[r2SCAN+D3(BJ)] B₂NP (space group Pmc2₁, no. 26): calculated lowest direct bandgap = 1.209 eV
[HSE06 hybrid DFT] NaIH₆ (space group R-3m, no. 166): calculated lowest direct bandgap = 1.881 eV, harmonic mean of the directional hole effective masses = 0.517 m_e, Voigt–Reuss–Hill shear modulus = 2.75 GPa, Hill-averaged Young's modulus = 7.57 GPa, polycrystalline Poisson's ratio ν (Hill average) = 0.379, polycrystalline longitudinal sound velocity = 2.872 km/s
[r2SCAN+rVV10] lead tin selenide (Pb₂SnSe₃) (space group Immm, no. 71) (remark: doubtful: the gap is so narrow that the bands may be crossed or inverted): calculated lowest direct bandgap = 0.086 eV; vs measured: Pb2SnSe3 (alloy, Fm-3m): band gap 0.1 eV (film, doped, 2 K, infrared Landau-level magneto-spectroscopy)
[DFT (PBEsol)] lithium fluoride (LiF) (space group Fm-3m, no. 225), -0.8% (110) biaxial strain: calculated lowest direct bandgap = 9.158 eV; vs measured: unstrained LiF (Fm-3m): band gap 14.0 eV
[HSE06 hybrid DFT] indium gallium aluminum nitride (In₃Ga₂AlN₆) (space group P3m1, no. 156): calculated lowest direct bandgap = 1.266 eV
[HSE06 hybrid DFT] BaSr₂Ga₃Sn₃H₃ (space group R3, no. 146), using the BaSr₂In₃Sn₃H₃ cell parameters: calculated lowest direct bandgap = 0.309 eV
[WC] aluminum nitride (AlN) (space group R3m, no. 160): calculated lowest direct bandgap = 4.371 eV; vs measured: AlN (F-43m): smallest direct gap 5.93 eV (film, spectroscopic ellipsometry)
[vdW-DF-cx] rhombohedral BaTiO₃: calculated lowest direct bandgap = 2.547 eV; vs measured: BaTiO3 (P4mm): smallest direct gap 3.05 eV (298 K, optical absorption)
[vdW-DF3-opt1] potassium silver antimonide (K₂AgSb) (space group Cmcm, no. 63), -2.25% uniaxial deformation along [100]: calculated lowest direct bandgap = 1.307 eV
[HSE06+D3(BJ)] cinnabar-type HgSe, (11-20) in-plane biaxial strain of +3%, no out-of-plane cell relaxation: calculated lowest direct bandgap = 1.545 eV, strain energy per atom = 9.627 meV per atom, average in-plane stress (tensile positive) = 1.785 GPa; vs measured: unstrained HgSe (F-43m): band gap 0.0 eV (zero-gap material)
[HSE06 hybrid DFT] Al₆PAs₃Sb₂ (space group P3m1, no. 156), using the Ga₆PAs₃Sb₂ cell parameters: calculated lowest direct bandgap = 1.188 eV
[HSE06 hybrid DFT] NaLi3Se2 (space group P-4m2), on the lattice of NaLi3S2: calculated lowest direct bandgap = 3.916 eV
[HSE06 hybrid DFT] B₃N₂P (space group R32, no. 155): calculated lowest direct bandgap = 3.108 eV
[DFT (PBEsol)] Ca3SiO (space group Imma) (remark: doubtful: the gap is so narrow that the bands may be crossed or inverted): calculated lowest direct bandgap = 0.025 eV; vs measured: band gap 0.87 eV (powder, diffuse reflectance)
[DD-PBE0] NbRhPb intermetallic (space group F-43m, no. 216): calculated lowest direct bandgap = 1.161 eV
[r2SCAN meta-GGA] potassium thallium lead chloride (KTlPb₂Cl₆) (space group R3, no. 146), +1% (10-10) biaxial strain: calculated lowest direct bandgap = 3.497 eV
[DFT (PBEsol)] gallium aluminum nitride (GaAl₄N₅) (space group I-4, no. 82): calculated lowest direct bandgap = 3.543 eV
[GLLB-SC] GeSi₇ (space group P-43m, no. 215): calculated lowest direct bandgap = 0.730 eV
[HSE06 hybrid DFT] InGa₄PAs₄ (space group R3m, no. 160): calculated lowest direct bandgap = 0.908 eV
[r2SCAN+SOC] Cu₂Ga₂STe₃ (space group C2, no. 5), +5.4% [100]/[010] shear strain: calculated lowest direct bandgap = 0.579 eV
[SCAN] Bi₂O₂Se (space group I4/mmm, no. 139), +1.2% [100]/[001] shear strain: calculated lowest direct bandgap = 1.671 eV
[WC] lanthanum oxide (La₂O₃) (space group R-3c, no. 167): calculated lowest direct bandgap = 3.927 eV; vs measured: La2O3 (C-form, Ia-3): optical gap 5.6 eV (film, onset of strong absorption, UV absorption edge)
[HSE06 hybrid DFT] ScAg₃As₂O₈ (space group C2/m, no. 12), +1% uniaxial deformation along [010]: calculated lowest direct bandgap = 2.846 eV
[HSE06 hybrid DFT] CsAgH2I4 (space group I422), on the lattice of CsKH2I4: calculated lowest direct bandgap = 1.829 eV
[PBEsol+D3(BJ)] SiO₂ (space group Ibam, no. 72), P = 6 GPa: calculated lowest direct bandgap = 5.402 eV; vs measured: SiO2 (P42/mnm) at ambient pressure: optical gap 8.75 eV (single crystal, 290 K, optical absorption threshold)
[HSE06 hybrid DFT] CsLuSeTe (space group R3m, no. 160): calculated lowest direct bandgap = 2.448 eV
[HSE06 hybrid DFT] Bi₂Te₂O₇ (space group C2/m, no. 12), -2% uniaxial deformation along [100]: calculated lowest direct bandgap = 4.088 eV
[r2SCAN meta-GGA] Al₄C₂SSe (space group I-4, no. 82), +3.6% [100]/[001] shear strain: calculated lowest direct bandgap = 1.778 eV
[GW (G0W0@HSE06)] 1T-SnSe₂ (space group P-3m1, no. 164), +1.5% (0001) biaxial strain: calculated lowest direct bandgap = 1.686 eV; vs measured: unstrained SnSe2 (P-3m1): smallest direct gap 1.62 eV (optical measurement)
[GW (G0W0@r2SCAN)] InAl₄PAs₄ (space group R3m, no. 160): calculated lowest direct bandgap = 1.956 eV
[HSE06+D3] AgPCO (space group P2₁/m, no. 11): calculated lowest direct bandgap = 3.025 eV
[HSE06 hybrid DFT] Ba₄SSe₃ (space group P4/mmm, no. 123), using the Sr₄SSe₃ cell parameters: calculated lowest direct bandgap = 2.461 eV